Calculated properties

CdZnSeTe (R3m), (11-20) surface, 4.4 Å film
functional: SevenNet-0+D3(BJ) (machine-learned potential)
surface formation energy: 0.36 J/m²

TiZrCS (11-20) (R3m), d_slab = 10.0 Å
functional: RPBE
mean density of states in a window of roughly ±0.2 eV centred on E_F: 0.364 states/eV per atom

WTa (010) (Cmmm), d_slab = 13.8 Å
functional: GGA-PBE
workfunction: 4.75 eV

CsCl-type RuSi (Pm-3m), (110) surface, 6.1 Å film
functional: LDA
surface formation energy: 2.08 J/m²

Li2TaNbO6 (R3)
functional: SevenNet-l3i5 (machine-learned potential)
atomic volume: 11.0 Å^3/atom

Ge2SeTe (Cm), neutral Se-on-Te antisite (site 1 of 3), 36-atom cell, from the pure elements
functional: rSCAN
remark: doubtful: it includes the strain energy of another functional's geometry
energy of formation: -0.32 eV

Cd2ZnMg3Te6 (P31m)
functional: GGA-PBEsol
effective mass of electrons: 0.11 m₀

SnGe2N4 (P21/m)
functional: GGA-PBEsol
remark: doubtful
total (electronic + ionic) dielectric constant: 13.1

CdZnTe2 (P-4m2)
functional: bond-order (force field)
Debye temperature from elastic constants: 198.0 K

arsenopyrite-type RuSbTe
functional: r²SCAN
computed smallest valence-to-conduction band gap at the same k-point: 0.891 eV
experimental value: band gap 0.5 eV (thermal gap, from data above 500 K, resistivity vs temperature)

GaMo4Se8 (001) (F-43m), d_slab = 15.2 Å
functional: r²SCAN
mean density of states in a window of roughly ±0.2 eV centred on E_F: 0.259 states/eV per atom
spin polarisation near the Fermi level: -42.52 %
maximum local spin moment: 0.197 μ_B

ZrHfS4 (P2/m), two-dimensional structure, 1L nanosheet
functional: LDA
VBM depth below vacuum: 6.52 eV

Zn2MgO3 (010) (Imm2), d_slab = 4.8 Å
functional: HSE06@PBE
VBM depth below vacuum: 7.36 eV

NiH (110) (Fm-3m), d_slab = 5.3 Å
functional: revPBE
surface formation energy: 1.52 J/m²

Al4Zr2C5 (R-3m), neutral Al-on-Zr antisite, 44-atom cell, from the pure elements
functional: GGA-PBE
remark: doubtful: it includes the strain energy of another functional's geometry
energy of formation: 3.44 eV

Sr2CN2Cl2 (C2/m)
functional: PET-OMat-S (machine-learned potential)
atomic volume: 21.7 Å^3/atom
experimental value: volume 20.98 Å³/atom (diffraction)